Calculated properties

## YHfCoNi (Pmc21), +2.4% uniaxial strain along [100]
GGA-PBE results
a: 4.326 Å
b lattice parameter: 5.094 Å
lattice constant c: 6.478 Å
mass density: 8.957 g cm⁻³
mean distance to the closest neighbouring atom: 2.630 Å
minimum first-shell coordination distance d_min of Ni: 2.615 Å

## Gd2Rh5CoB2 (P4/mbm)
PBE+U results
a: 9.533 Å
lattice constant c: 3.193 Å

## ordered GaTe₀.₅Se₀.₅ (R3m)
PBE+D3(BJ) results
a: 3.938 Å
lattice constant c: 24.30 Å
mass density: 5.280 g cm⁻³
mean distance to the closest neighbouring atom: 2.512 Å
minimum first-shell coordination distance d_min of Te: 2.636 Å
distance from Te to its farthest first-shell neighbor: 2.636 Å

## ordered In₀.₅Al₁.₅O₃ (Cm), +1% biaxial strain in the (001) plane
GGA-PBE results
a: 12.53 Å
b lattice parameter: 3.100 Å
lattice constant c: 5.833 Å
mass density: 4.386 g cm⁻³
mean distance to the closest neighbouring atom: 1.837 Å
minimum first-shell coordination distance d_min of O: 1.756 Å

## InGaAlN₃ (P3m1), at 3 GPa
GGA-PBE results
a: 3.276 Å
lattice constant c: 16.14 Å
mass density: 5.613 g cm⁻³
mean distance to the closest neighbouring atom: 1.954 Å
minimum first-shell coordination distance d_min of In: 2.085 Å
distance from In to its farthest first-shell neighbor: 2.188 Å

## Sr₂TiReO₆ (Fm-3m)
GGA-PBEsol results
a: 7.815 Å
mass density: 7.032 g cm⁻³
mean distance to the closest neighbouring atom: 2.115 Å

## InGa3Al2N6 (Cm), -1% uniaxial strain along [010]
r²SCAN results
a: 11.87 Å
b lattice parameter: 3.176 Å
lattice constant c: 7.663 Å
mass density: 5.496 g cm⁻³
mean distance to the closest neighbouring atom: 1.929 Å
minimum first-shell coordination distance d_min of In: 2.082 Å

## SrAg₂Si₂ (I4/mmm)
GGA-PBEsol results
a: 4.340 Å
lattice constant c: 10.37 Å
mass density: 6.112 g cm⁻³
mean distance to the closest neighbouring atom: 2.629 Å
minimum first-shell coordination distance d_min of Ag: 2.596 Å
distance from Ag to its farthest first-shell neighbor: 2.596 Å
expt.: a = 4.383, c = 10.464 Å (X-ray powder diffraction), density = 5.94 g/cm³ (ThCr2Si2 type, X-ray density, X-ray diffraction)

## YTaO₄ (P-4m2)
GGA-PBEsol results
a: 3.556 Å
lattice constant c: 5.335 Å
mass density: 8.217 g cm⁻³
mean distance to the closest neighbouring atom: 2.097 Å
minimum first-shell coordination distance d_min of Ta: 2.022 Å
distance from Ta to its farthest first-shell neighbor: 2.275 Å
expt.: YTaO4 (phase not stated): density = 7.5 g/cm³ (Nb-activated phosphor)

## MgLu2O4 (I4/mmm), at 1.5 GPa
LDA results
a: 3.656 Å
lattice constant c: 11.27 Å
mass density: 9.667 g cm⁻³
mean distance to the closest neighbouring atom: 1.959 Å
minimum first-shell coordination distance d_min of O: 1.828 Å
distance from O to its farthest first-shell neighbor: 2.061 Å

## Tb₃Ni₂SnGe₂ (Cmcm)
GGA-PBE results
a: 4.299 Å
b lattice parameter: 10.57 Å
lattice constant c: 14.44 Å

## BiRuO₃ (R3c)
GGA-PBE results
a: 5.795 Å
lattice constant c: 12.74 Å
mass density: 9.627 g cm⁻³
mean distance to the closest neighbouring atom: 2.129 Å
minimum first-shell coordination distance d_min of O: 2.066 Å
distance from O to its farthest first-shell neighbor: 2.078 Å

## ZnBi₂O₆ (P4₂/mnm), +2% biaxial strain in the (001) plane
GGA-PBE results
a: 5.038 Å
lattice constant c: 9.789 Å
mass density: 7.744 g cm⁻³
mean distance to the closest neighbouring atom: 2.126 Å
minimum first-shell coordination distance d_min of O: 2.111 Å
distance from O to its farthest first-shell neighbor: 2.194 Å
expt.: unstrained ZnBi2O6 (trirutile, P42/mnm): a = 4.841, c = 9.751 Å (X-ray diffraction)

## ordered In₀.₅Al₀.₅P (P-4m2), +1% uniaxial strain along [001]
GGA-PBEsol results
a: 3.994 Å
lattice constant c: 5.718 Å
mass density: 3.709 g cm⁻³
mean distance to the closest neighbouring atom: 2.423 Å
minimum first-shell coordination distance d_min of P: 2.388 Å
distance from P to its farthest first-shell neighbor: 2.528 Å

## PbSi₂C₃ (P3m1), at 6 GPa
GGA-PBEsol results
a: 3.246 Å
lattice constant c: 8.086 Å
mass density: 6.737 g cm⁻³
mean distance to the closest neighbouring atom: 1.910 Å
minimum first-shell coordination distance d_min of C: 1.818 Å
distance from C to its farthest first-shell neighbor: 1.965 Å

## TmSmNi₁₇ (R3m)
GGA-PBE results
a: 8.266 Å
lattice constant c: 12.03 Å

## ordered Hf₀.₂Ti₀.₈N (R-3m), -0.75% uniaxial strain along [11-20]
GGA-PBE results
a: 3.054 Å
lattice constant c: 37.31 Å
mass density: 7.305 g cm⁻³
mean distance to the closest neighbouring atom: 2.143 Å
minimum first-shell coordination distance d_min of N: 2.128 Å
distance from N to its farthest first-shell neighbor: 2.221 Å

## WMoO6 (Pmma), -1% biaxial strain in the (100) plane
GGA-PBE results
a: 7.549 Å
b lattice parameter: 7.463 Å
lattice constant c: 4.026 Å
mass density: 5.502 g cm⁻³
mean distance to the closest neighbouring atom: 1.819 Å
minimum first-shell coordination distance d_min of O: 1.716 Å

## WReS₂Se₂ (P-6m2), at 6 GPa
PBE+D3(BJ) results
a: 3.182 Å
lattice constant c: 11.67 Å
mass density: 9.609 g cm⁻³
mean distance to the closest neighbouring atom: 2.444 Å

## Ni₅PdGe₂Si (Amm2), at 3 GPa
GGA-PBEsol results
a: 3.254 Å
b lattice parameter: 10.70 Å
lattice constant c: 6.099 Å
mass density: 8.963 g cm⁻³
mean distance to the closest neighbouring atom: 2.297 Å
average distance from the Ni site to its first coordination shell: 2.476 Å

## ordered Cd₀.₅Zn₀.₅HF (Cmmm), at 5 GPa
GGA-PBEsol results
a: 5.823 Å
b lattice parameter: 7.265 Å
lattice constant c: 3.067 Å
mass density: 5.576 g cm⁻³
mean distance to the closest neighbouring atom: 1.863 Å
minimum first-shell coordination distance d_min of F: 1.929 Å

## rutile-type VF₂, +1% biaxial strain in the (001) plane
GGA-PBEsol results
a: 4.780 Å
lattice constant c: 3.220 Å
mass density: 4.014 g cm⁻³
mean distance to the closest neighbouring atom: 2.068 Å
minimum first-shell coordination distance d_min of V: 2.068 Å
distance from V to its farthest first-shell neighbor: 2.077 Å
expt.: unstrained VF2 (rutile, P42/mnm): a = 4.8, c = 3.24 Å (X-ray diffraction); unstrained VF2 (tetragonal, P42/mnm): density = 3960 kg/m³

## Ta₂VW₃ (Cmmm)
GGA-PBEsol results
a: 3.162 Å
b lattice parameter: 4.520 Å
lattice constant c: 13.27 Å
mass density: 16.89 g cm⁻³
mean distance to the closest neighbouring atom: 2.678 Å

## SnGe₅ (P3m1)
GGA-PBE results
a: 4.182 Å
lattice constant c: 10.27 Å
mass density: 5.141 g cm⁻³
mean distance to the closest neighbouring atom: 2.523 Å

## Ho₃PtNi₂Si₃ (P-62m)
GGA-PBE results
a: 6.861 Å
lattice constant c: 3.821 Å

## Na₃CuVO₄ (Cmcm)
PBE+U results
a: 5.812 Å
b lattice parameter: 8.381 Å
lattice constant c: 10.53 Å

## MgZn2O3 (Cmc21), +1.5% biaxial strain in the (001) plane
GGA-PBEsol results
a: 3.311 Å
b lattice parameter: 17.09 Å
lattice constant c: 5.094 Å
mass density: 4.680 g cm⁻³
mean distance to the closest neighbouring atom: 1.981 Å
minimum first-shell coordination distance d_min of Zn: 1.981 Å

## BaMnO3 (R3m), +4.5% biaxial strain in the (0001) plane
r²SCAN results
a: 5.921 Å
lattice constant c: 20.58 Å
mass density: 5.746 g cm⁻³
mean distance to the closest neighbouring atom: 2.119 Å
minimum first-shell coordination distance d_min of Ba: 2.910 Å
distance from Ba to its farthest first-shell neighbor: 3.012 Å
expt.: unstrained BaMnO3 (β, hexagonal, P63/mmc): density = 6.07 g/cm³ (pycnometry)

## RbAgIn₂Br₈ (P-1), at 4 GPa
r²SCAN results
a: 6.723 Å
b lattice parameter: 7.133 Å
lattice constant c: 7.072 Å
mass density: 5.290 g cm⁻³
mean distance to the closest neighbouring atom: 2.664 Å
minimum first-shell coordination distance d_min of In: 2.530 Å

## MgV₂F₈ (I4/mmm)
PBE+U results
a: 4.931 Å
lattice constant c: 10.04 Å

## Au₃CuSn₄ (C2/m), +2% biaxial strain in the (001) plane
r²SCAN results
a: 13.42 Å
b lattice parameter: 4.424 Å
lattice constant c: 7.367 Å
mass density: 10.52 g cm⁻³
mean distance to the closest neighbouring atom: 2.734 Å
minimum first-shell coordination distance d_min of Au: 2.638 Å

## ordered Cd₀.₅Zn₀.₅Se₀.₅Te₀.₅ (Pmm2)
GGA-PBE results
a: 4.339 Å
b lattice parameter: 4.387 Å
lattice constant c: 6.220 Å
mass density: 5.391 g cm⁻³
mean distance to the closest neighbouring atom: 2.613 Å